Calculated properties

| formula | space group | case | method | remark | result | observed |
|---|---|---|---|---|---|---|
| La3ScO6 | Cm | - | DFT-PBEsol | - | ΔHf -3.48 eV atom⁻¹ | - |
| LiMn2O3 | C2/c | +3% (100) biaxial strain | DFT-PBEsol | not the ground state | distance from lithium to the furthest atom in its first coordination sphere 2.207 Å; out-of-plane strain ε⊥ for the (100) orientation -2.519 % | - |
| SnPbGe2 | P-4m2 | - | DFT-PBEsol | - | total density of states (TDOS) at EF 0.105 states/eV per atom | - |
| Y2ScInN4 | Cccm | - | PET-OMat-S+D3(BJ) (machine-learned potential) | - | arithmetic mean of the Voigt and Reuss shear moduli 110.7 GPa; Hill-averaged Young's modulus 271.7 GPa; highest Γ-point phonon frequency of the simulation cell 599.0 cm⁻¹; ΔE relative to the I-4m2 configuration -4.847 meV atom⁻¹; polycrystalline Poisson's ratio ν (Hill average) 0.227; polycrystalline longitudinal elastic wave velocity vl 7.126 km s⁻¹ | - |
| antimony selenide | C2/m | - | r²SCAN+D3(BJ) | - | atomic volume 28.1 Å³ per atom | Sb2Se3 (Pnma): volume 27.09 Å³/atom (diffraction) |
| tetragonal PbTiO3 | P4mm | - | DFT-PBEsol | - | minimum optical phonon frequency ω_min at the Γ point (imaginary modes negative) 89.51 cm⁻¹; ε∞ (isotropic average) 7.184; isotropically averaged refractive index n(λ → ∞) 2.680; signed birefringence (nε − nω) -0.111 | electronic permittivity 7 (300 K), refractive index 2.75 (tetragonal, at 589 nm) |
| strontium titanate | R3m | - | WC | doubtful | atomic volume 11.9 Å³ per atom | SrTiO3 (Pm-3m): volume 11.91 Å³/atom (diffraction) |
| GaTaC2 | P6_3mc | - | RPBE | - | calculated band gap Eg 0.65 eV | - |
| PtFe5 | Cmmm | - | LDA (VWN) | - | total magnetic moment per atom 2.28 Bohr magnetons per atom | - |
| Sr3HfMn2O9 | P4mm | -0.75% (001) biaxial strain | DFT-r2SCAN | - | out-of-plane strain ε⊥ for the (001) orientation 0.524 % | - |
| ordered Al0.75In0.25P | Amm2 | Ima2-type ordering | DFT-PBE | - | density ρ 2.999 g/cm^3; mean NN distance 2.402 Å; cell length a 3.968 Å; b-axis length 7.943 Å; c lattice constant 11.23 Å | - |
| Nb3MoS8 | Pmm2 | [001] axis strained uniaxially by +2% | rev-vdW-DF2 | - | total energy per atom referenced to zero strain 3.654 meV atom⁻¹; uniaxial stress σ (positive in tension) 3.309 GPa | - |
| monoclinic InGaO3 | C2/m | +3% (001) biaxial strain | GLLB-SC | - | calculated direct gap Eg,dir 3.401 eV | unstrained InGaO3 (β-Ga2O3 type, C2/m): band gap 3.3 eV (approximate) |
| NiWO4 | P2/c | -2.4% uniaxial strain along [001] | DFT-r2SCAN | - | electron effective mass 1.12 m_e | - |
| Mn3PtO | P-4m2 | on the lattice of Mn3PtN | DFT-PBEsol | - | electronic density of states near the Fermi level (within about 0.4 eV) 1.015 states/eV per atom; maximum local spin moment 2.930 Bohr magnetons | - |
| HfSeTe | - | sheet, +4.8% biaxial strain in its plane | DFT-r2SCAN | doubtful | E_vac − E_VBM 5.58 eV | - |